Simulation summary

orthorhombic Ge3Zr2TiO9 (Amm2) / r²SCAN+rVV10 / m_h* (harmonic average over directions): 0.761 m_e
CdI2-type magnesium dibromide, -1% (0001) biaxial strain / HSE06@PBE / calculated minimum direct band gap: 5.697 eV [observed: unstrained MgBr2 (P-3m1): band gap = 8.2 eV]
HfSeTe, ultrathin sheet / r2SCAN / calculated band-gap energy: 0.3 eV
HfTiO4 (P4/nbm), started as P4/nbm / PW91 / heat of formation: -3.3 eV per atom [observed: HfTiO4 (orthorhombic alpha-PbO2 type, disordered, Pbcn): formation enthalpy = -2034 kJ/mol (powder, 298 K, oxide-melt solution calorimetry with tabulated oxide enthalpies)]
cubic CuInIr4O8 (copper indium iridium oxide) (F-43m) / SevenNet-0 (machine-learned potential) / average volume per atom: 12 Å³/atom
tetragonal niobium monophosphide (NbP) (I4_1md), -0.8% (100) biaxial strain / PBE / energy difference ΔE with respect to the unstrained lattice: 1.902 meV atom⁻¹ / half-trace of the in-plane stress tensor (compression negative): -2.381 GPa
cubic ordered Ba0.5Sr0.5Hf0.5Ti0.5O3 (F-43m), P = 20 GPa / PBEsol / average volume per atom: 12 Å³/atom
trigonal In2AlP3 (indium aluminum phosphide) (P3m1) / PET-OMAD-S+D3(BJ) (machine-learned potential) / second-order elastic constant C44: 28.46 GPa / Poisson's ratio (Hill): 0.308 / Vickers hardness (empirical model): 4.964 GPa / longitudinal acoustic velocity (polycrystalline average): 5.307 km/s / transverse sound velocity v_t of the polycrystalline aggregate: 2.797 km/s / elastic-constant Debye temperature T_D: 327.3 K
rhombohedral Ge5Si9 (R3m), biaxially strained by +1% in the (10-10) plane, cell otherwise fixed / PBEsol / calculated minimum direct band gap: 0.769 eV
tetragonal In2Ga2Al3Sb7 (indium gallium aluminum antimonide) (I-4m2) / PBEsol / electron band mass: 0.03 m_e
orthorhombic In3P2As (Imm2) / r²SCANh+D4 / calculated band-gap energy: 1.2 eV
Pd2GeAl (C222) / SevenNet-l3i5 (machine-learned potential) (remark: without LO-TO splitting) / ω_max(Γ): 333 cm^-1